We ran HSE06 hybrid DFT on SrBaCu2As2 (space group P-3m1) (remark: without LO-TO splitting) and found that its highest phonon wavenumber at q = 0 (without LO–TO splitting) is 183 cm⁻¹. When NaScO2 (space group I-42d) is calculated with DFT (PBEsol), the low-frequency dielectric constant is 7.0. We ran PBEsol on HSE06 bands+SOC on delafossite AgAlO2 (space group R-3m) (-1.5% uniaxial strain along [1-100]) and found that its direction-averaged μe at 300 K is 97.27 cm² V⁻¹ s⁻¹, its longitudinal electron mobility (parallel to stress, 300 K) is 55.58 cm² V⁻¹ s⁻¹, its electron mobility μe at 300 K averaged over directions normal to the stress axis is 118.1 cm² V⁻¹ s⁻¹, its directionally averaged hole mobility at 300 K is 16.21 cm² V⁻¹ s⁻¹, its hole mobility along the stress direction at 300 K is 22.41 cm² V⁻¹ s⁻¹ and its 300 K mobility of holes averaged over directions perpendicular to the stress is 13.11 cm² V⁻¹ s⁻¹. We ran rev-vdW-DF2 on In6As2PSb3 (space group C2/m) (remark: doubtful: it includes the strain energy of another functional's geometry) and found that its E_form is 0.00 eV atom⁻¹. We ran rMS-RPBEl on In3YSb2Te6 (space group Cm) and found that its computed Eg (direct) is 0.754 eV. We ran HISS on full-Heusler Co2FeAl (under biaxial strain of -1% in the (001) plane) and found that its mean atomic volume is 11.6 A^3/atom. We ran PET-MAD-S 1.6 (machine-learned potential) on NaNbS2 (space group P-6m2) and found that its mean atomic volume is 18.0 A^3/atom. In experiments on NaNbS2 (P63/mmc), the volume is 17.81 Å³/atom (diffraction). When AlBP2 (space group P-4m2) is calculated with r2SCAN meta-GGA, the computed electronic band gap is 0.84 eV. We ran WC on ScNiGa (space group P63/mmc) and found that its computed electronic band gap is 0.00 eV. We ran HSE06 hybrid DFT on Ta6CSb (space group R-3) and found that its mean density of states in a window of roughly ±0.2 eV centred on EF is 0.542 states/eV per atom. When Sr2ZnCd3Sn2Si2 (space group C2) (on the lattice of Sr2ZnCd3Ge2Si2) is calculated with SG4, the mean density of states in a window of roughly ±0.2 eV centred on EF is 0.263 states/eV per atom. We ran HISS on PdAu5 (space group Cmmm) (in the NiAu5 lattice) and found that its computed electronic band gap is 0.00 eV. When V6Cu3Ag (space group Amm2) is calculated with N12, the mean atomic volume is 13.0 A^3/atom. We ran r2SCAN+D3(BJ) on InGeS3 (space group C2/m) (ε_biax = -3% in the (001) plane, all other strains zero) and found that its strain energy is 16.03 meV atom⁻¹ and its mean in-plane stress σ∥ (positive = tensile) is -4.091 GPa. When hcp Ru (space group P63/mmc) is calculated with rev-vdW-DF2, the mean atomic volume is 13.7 A^3/atom. In the lab, it shows a volume of 13.55 Å³/atom (diffraction). When KBrF6 (space group R-3) (in the KClF6 lattice) is calculated with HSE06 hybrid DFT, the computed electronic band gap is 5.10 eV. When GaAl2BSb4 (space group Amm2) is calculated with DFT (PBEsol), the E_form is 0.13 eV atom⁻¹. We ran DFT (PBEsol) on Mg6S5Te (space group Cm) and found that its mean atomic volume is 24.1 A^3/atom. When La2YFe2RuSi6 (space group C2/m) is calculated with PET-OMat-S (machine-learned potential), the modulus of rigidity (Hill average) is 44.77 GPa, the VRH Young's modulus is 118.5 GPa, the maximum zone-centre vibrational frequency of the computational cell is 393.4 cm⁻¹, the energy of mixing ΔE_mix (reference states: La2YFe3Si6 and La2YRu3Si6, both in space group C2/m) is -1.362 meV atom⁻¹, the Poisson's ratio (Voigt–Reuss–Hill average) is 0.323 and the aggregate compressional wave velocity VP is 5.472 km/s. We ran r2SCAN+D4 on CdHg2Zn2Se5 (space group R3m) and found that its me* is 0.04 m_e. When Pt2Cu5Ni (space group I4/mmm) (under biaxial strain of +1% in the (100) plane) is calculated with PET-OMAD-S (machine-learned potential), the strain energy is 2.316 meV atom⁻¹ and the mean in-plane stress σ∥ (positive = tensile) is 3.024 GPa. We ran DFT (PBEsol) on Mo2Ru4CuAl (space group R-3m) and found that its bulk modulus is 275 GPa. When PbSnSSe (space group P2/m) (under biaxial strain of +0.8% in the (010) plane) is calculated with HSE06 hybrid DFT, the strain energy is 1.567 meV atom⁻¹ and the mean in-plane stress σ∥ (positive = tensile) is 1.050 GPa. When MgCdTe2 (space group Pmn21) is calculated with PET-OMat-S (machine-learned potential), the lattice thermal conductivity (κxx + κyy + κzz)/3 at 300 K is 4.140 W/m·K and the mean phonon thermal conductivity κph at 300 K, excluding phonon-isotope scattering is 4.218 W/m·K. When AlMo7 (space group P4/mmm) is calculated with SCAN+rVV10, the computed electronic band gap is 0.00 eV. We ran HSE06 hybrid DFT on Zr3V3N4 (space group R32) and found that its mean atomic volume is 11.8 A^3/atom. When TlCdBiCl6 (space group P312) is calculated with r2SCAN meta-GGA, the mean atomic volume is 32.3 A^3/atom. When Ge6MoWCo4 (space group I4/mmm) is calculated with vdW-DF-C09, the computed electronic band gap is 0.00 eV. When Cd3Hg3Se2Te4 (space group Cm) (+2.4% uniaxial strain along [010]) is calculated with r2SCAN+rVV10, the strain energy is 2.102 meV atom⁻¹ and the σ (uniaxial, tension positive) is 0.850 GPa. We ran DFT (PBEsol) on Mg3AlB8 (space group P6/mmm) and found that its lowest optical phonon frequency at Γ (imaginary shown as negative) is 115.8 cm⁻¹, its phonon-limited in-plane resistivity ρab at 300 K is 4.683 micro-ohm cm, its c-axis electron-phonon resistivity at 300 K is 7.714 micro-ohm cm, its λep is 0.462 and its electron mean free path (EMFP) at 300 K is 27.60 nm. We ran r2SCAN meta-GGA on AlNb2Mo3 (space group Cmmm) and found that its lowest optical phonon frequency at Γ (imaginary shown as negative) is 120.9 cm⁻¹. When MnFeInGa (space group Pmmm) (under biaxial strain of -3% in the (010) plane) is calculated with LAK, the magnetization M is 1.50 μB/atom.